DFT results

Formula & Symmetry & Case & Functional & Remark & Result & measured \\
\hline
BaSrHfS4 (barium strontium hafnium sulfide) & Cmmm & +0.5% biaxial strain in the (001) plane & DFT-PBEsol & - & ΔE vs. the undeformed cell 0.427 meV atom⁻¹; half-trace of the in-plane stress tensor (compression negative) 0.525 GPa & - \\
Co2AgSi4 (cobalt silver silicide) & R-3m & - & DFT-r2SCAN & - & average volume per atom 14.1 Å^3/atom & - \\
Sr2MgAg4Ga3 intermetallic & P-4m2 & - & vdW-DF2 & - & electronic DOS in a window of about ±0.2 eV centered on the Fermi energy 0.535 states/eV per atom & - \\
Sc2Ir3In2 & R3m & - & optB88-vdW & - & electronic DOS in a window of about ±0.2 eV centered on the Fermi energy 0.628 states/eV per atom & - \\
BaBi2PdO5 (barium bismuth palladium oxide) & P4/mbm & - & mTASK & - & theoretical Eg^dir 2.030 eV & - \\
RbAuC2 & P42/mmc & - & DFT-HSE06 & doubtful: two programs disagree under PBEsol & theoretical VBM–CBM gap 3.14 eV & - \\
Ni4Ru3Al & Pmmm & -0.75% biaxial strain in the (001) plane & PET-OMAD-S (machine-learned potential) & - & ΔE vs. the undeformed cell 1.448 meV atom⁻¹; half-trace of the in-plane stress tensor (compression negative) -2.644 GPa & - \\
Ba3SeO6 & R-3 & - & WC & doubtful & directional harmonic mean hole mass ⟨1/mh*⟩⁻¹ 2.496 m0 & - \\
auricupride (Cu3Au) & - & - & optB86b-vdW & - & E_form -0.05 eV/atom & formation enthalpy -29 kJ/mol, or -0.074 eV/atom (320 K) \\
C6H14As4O4Te2 & P-1 & - & rVV10 & without LO-TO splitting & highest Γ-point phonon frequency 3095 cm^-1 & - \\
Mn2Ge (manganese germanide) & P-62m & - & MACE-MPA-0 (machine-learned potential) & doubtful: it relaxed to a cell whose proportions differ from the given one's by over 8% & lowest optical-branch frequency at the BZ center (negative for an imaginary mode) 105.3 cm^-1 & - \\
Ir8Pt intermetallic & I4/mmm & - & GFN1-xTB (tight binding) & - & bulk elastic modulus 192 GPa & - \\